First-principles data

Formula; Symmetry; System; Functional; Remark; Result; experiment
C2N3Zr5; R-3m; +1.5% biaxial strain in the (0001) plane; DFT (r2SCAN); -; "DOS near E_F (about ±0.2 eV) 0.242 states/eV per atom; strain energy 8.915 meV per atom; average in-plane stress (tensile positive) 7.580 GPa"; -
titanium nitride; -; +3% biaxial strain in the (110) plane, other dimensions held; DFT (r2SCAN); -; "DOS near E_F (about ±0.2 eV) 0.447 states/eV per atom; avg. Fermi velocity v_F 6.743 10⁵ m/s; strain energy 34.77 meV per atom; average in-plane stress (tensile positive) 18.56 GPa"; -
silicon carbide; Imm2; -; DFT (PBEsol); -; DOS near E_F (about ±0.2 eV) 0.135 states/eV per atom; -
Ag2AlLi; Fm-3m; -; DFT (PBE); -; "DOS near E_F (about ±0.2 eV) 0.279 states/eV per atom; avg. Fermi velocity v_F 12.02 10⁵ m/s"; -
MnP-type nickel monosilicide; -; -; DFT (r2SCAN); -; DOS near E_F (about ±0.2 eV) 0.231 states/eV per atom; -
FeNi; R-3m; -; WC; -; "DOS near E_F (about ±0.2 eV) 1.056 states/eV per atom; avg. Fermi velocity v_F 3.345 10⁵ m/s; electron spin polarization in an energy window around E_F -25.19 %; highest spin magnetic moment among all atomic sites 2.201 μB"; Fe0.5Ni0.5 (alloy, Fm-3m): ordered moment = 2.6 μB (for Fe, neutron diffraction and magnetometry)
ZrTaSnSe6; P3m1; +1% uniaxial strain along [11-20]; rev-vdW-DF2; -; "DOS near E_F (about ±0.2 eV) 0.309 states/eV per atom; strain energy 0.755 meV per atom; stress along the uniaxial loading direction (positive for tension) 1.002 GPa"; -
NbWO4; Cm; -; PBE+D3(BJ); -; DOS near E_F (about ±0.2 eV) 0.342 states/eV per atom; -
V2CSi; R-3m; -; DFT (PBEsol); doubtful: the average over energy may be far from the value at the Fermi level itself, and can even change the other way; DOS near E_F (about ±0.2 eV) 0.972 states/eV per atom; -
Mg2PdZn; P4/mmm; -; DFT (PBEsol); -; "DOS near E_F (about ±0.2 eV) 0.292 states/eV per atom; avg. Fermi velocity v_F 10.56 10⁵ m/s"; -
GeSi3Ti2V2; Pmm2; -1.5% uniaxial strain along [001]; DFT (PBEsol); -; "DOS near E_F (about ±0.2 eV) 0.637 states/eV per atom; strain energy 1.643 meV per atom; stress along the uniaxial loading direction (positive for tension) -2.497 GPa"; -
NiPdSi4; R-3m; -; DFT (PBE); -; DOS near E_F (about ±0.2 eV) 0.344 states/eV per atom; -
NbO4V; I-4m2; +1% biaxial strain in the (001) plane, other dimensions held; DFT (PBE); -; "DOS near E_F (about ±0.2 eV) 0.584 states/eV per atom; electron spin polarization in an energy window around E_F 90.49 %; highest spin magnetic moment among all atomic sites 1.664 μB"; -
AuPd; Pm-3m; on the lattice of PdCu; DFT (PBE); -; DOS near E_F (about ±0.2 eV) 0.548 states/eV per atom; -
titanium monosilicide; Cmmm; -; DFT (r2SCAN); -; "DOS near E_F (about ±0.2 eV) 0.522 states/eV per atom; avg. Fermi velocity v_F 4.668 10⁵ m/s; Hill-averaged shear modulus G_H 55.66 GPa; VRH Young's modulus 147.4 GPa; Poisson's ratio (Voigt–Reuss–Hill average) 0.324; polycrystalline longitudinal sound velocity 6.995 km s⁻¹"; TiSi (Pnma): Young's modulus = 255 GPa (polycrystal, nanoindentation at 50 mN)
InS2Se2V; Cm; +0.75% uniaxial strain along [001]; PBE+D3(BJ); -; "DOS near E_F (about ±0.2 eV) 0.264 states/eV per atom; electron spin polarization in an energy window around E_F 81.69 %; highest spin magnetic moment among all atomic sites 1.724 μB; strain energy 0.212 meV per atom; stress along the uniaxial loading direction (positive for tension) 0.543 GPa"; -